compound & symmetry & system & theory & remark & result & experiment \\
\hline
CaZr$_2$Ir$_2$ & I4/mmm, no. 139 & - & rev-vdW-DF2 & without LO-TO splitting & highest phonon wavenumber at q = 0 (without LO–TO splitting) 237 cm-1 & - \\
ordered In0.5Ga0.5AlO3 & #160 & - & AM05 & - & calculated minimum direct band gap 2.449 eV & - \\
In$_2$AlP$_2$Bi & P$\bar{3}$m1, no. 164 & - & PET-MAD-S 1.6 (machine-learned potential) & without LO-TO splitting & highest phonon wavenumber at q = 0 (without LO–TO splitting) 275 cm-1 & - \\
KLiTlSb & R3m, no. 160 & - & GGA-PBEsol & - & lowest optical phonon frequency at Γ (imaginary shown as negative) 74.96 cm-1; mean κ$_{lat}$ (T = 300 K) 0.592 W/m·K; phonon thermal conductivity κ$_{ph}$ in the plane normal to c at 300 K 0.709 W/m·K; κ$_L$,c(300 K) 0.359 W/m·K; κ$_l$,avg (300 K, no isotope scattering) 0.595 W/m·K & - \\
gallium mononitride & - & (10$\bar{1}$0) plane strained biaxially by +3% & GFN1-xTB (tight binding) & without LO-TO splitting & highest phonon wavenumber at q = 0 (without LO–TO splitting) 424 cm-1 & unstrained GaN (P63mc): highest zone-centre phonon = 692 cm⁻¹ (300 K, inelastic x-ray scattering) \\
BiInF$_4$ & C2/c, no. 15 & constrained to the LuInF$_4$ lattice & r²SCAN & - & lowest optical phonon frequency at Γ (imaginary shown as negative) -85.65 cm-1 & - \\
ScAuAg & I4mm & +2% uniaxial strain along [110], other dimensions held & PET-MAD-S 1.6 (machine-learned potential) & without LO-TO splitting & highest phonon wavenumber at q = 0 (without LO–TO splitting) 213 cm-1 & - \\
MgFeF$_6$ & R$\bar{3}$, no. 148 & - & SOGGA11 & - & magnetic moment per atom 0.25 μB/atom & - \\
YAsO$_3$ & R3m, no. 160 & - & LAK & - & electron band mass 0.85 m_e & - \\
CaCuF$_6$ & R$\bar{3}$, no. 148 & (0001) plane strained biaxially by +0.8% & GGA-PBEsol & - & magnetic moment per atom 0.12 μB/atom & - \\
ZrTi2O & Cmmm & - & LAK & - & average volume per atom 15.4 Å3/atom & - \\
AgTlTe & Pnma, no. 62 & (001) plane strained biaxially by -0.8% & r²SCAN & - & lowest optical phonon frequency at Γ (imaginary shown as negative) 23.15 cm-1 & - \\